First-principles data

CTi2Tl [P63/mmc, #194], Si_C defect, 1-in-8 replacement
functional: r²SCAN
ΔE_sub: 3.1 eV

Ba3CaMg2 [P4/mmm], (110) surface, 9.0 Å film
functional: HISS+SOC
theoretical Eg: 0.0 eV

BeHg2Te3 [Cm], Cd substituting for Hg, 1 in 12
functional: r²SCAN
theoretical largest eigenvalue gap in the neighborhood of the Fermi level: 0.834 eV
theoretical E_LUMO − E_HOMO: 0.834 eV

Cu2RhSe4 [P2/m, #10], N_i^× defect, supercell size: 28 atoms
functional: r²SCAN+D3(BJ)
density of states within about 0.4 eV of the Fermi energy: 0.360 states/eV per atom

K4P2Pt [R-3m, #166]
functional: HSE
remark: doubtful: a missing or small moment may come from starting with too little spin, or none
density of states within about 0.4 eV of the Fermi energy: 0.586 states/eV per atom

Mg2ZnSn5O8 [Pmm2]
functional: B3PW91
theoretical largest eigenvalue gap in the neighborhood of the Fermi level: 2.185 eV
theoretical E_LUMO − E_HOMO: 2.185 eV

FeZn2Ga6 [P-62m]
functional: r²SCAN
formation enthalpy: 0.1 eV/atom

O6ScY3 [R-3, #148], Au_Sc defect (site 1 of 2), 1-in-4 replacement
functional: r²SCAN
net spin magnetic moment per cell: 2 Bohr magnetons
maximum spin magnetic moment on a single atom: 0.897 Bohr magnetons

SnTe8Ti4 [I-4m2, #119], Ti_Te^× defect (3-fold site), supercell size: 26 atoms
functional: TM
density of states within about 0.4 eV of the Fermi energy: 0.548 states/eV per atom
spin polarisation in the vicinity of the Fermi level: 38.67 %
net spin magnetic moment per cell: 9.151 Bohr magnetons
maximum spin magnetic moment on a single atom: 1.499 Bohr magnetons

SSe5Sn2Ta [Cm, #8]
functional: BEEF-vdW
remark: doubtful: it includes the strain energy of another functional's geometry
formation enthalpy: -0.5 eV/atom

h-InO3Y, As_In defect, 1-in-6 replacement
functional: HSE
theoretical largest eigenvalue gap in the neighborhood of the Fermi level: 2.556 eV
theoretical E_LUMO − E_HOMO: 2.556 eV
experimental value: undoped InO3Y (P63cm): band gap 3.8 eV (powder, diffuse reflectance edge)

AlCa3O [Pm-3m, #221]
functional: GGA-PBEsol
K0: 55 GPa